Simulation summary

Calculations on alpha-Zr2O(PO4)2 in C2/m with r2SCAN yield a volume of 13.3 Å³/atom. In experiments on Zr2O(PO4)2 (Cmce), the volume is 13.06 Å³/atom (diffraction).

With r2SCAN+rVV10 and r2SCAN, we obtain for YAgTeS in R-3m an electron Frohlich coupling of 1.13, an electron polaron binding of 28 meV, an electron polaron mass of 0.71 m_e, a hole Frohlich coupling of 1.56, a hole polaron binding of 39 meV and a hole polaron mass of 1.4 m_e.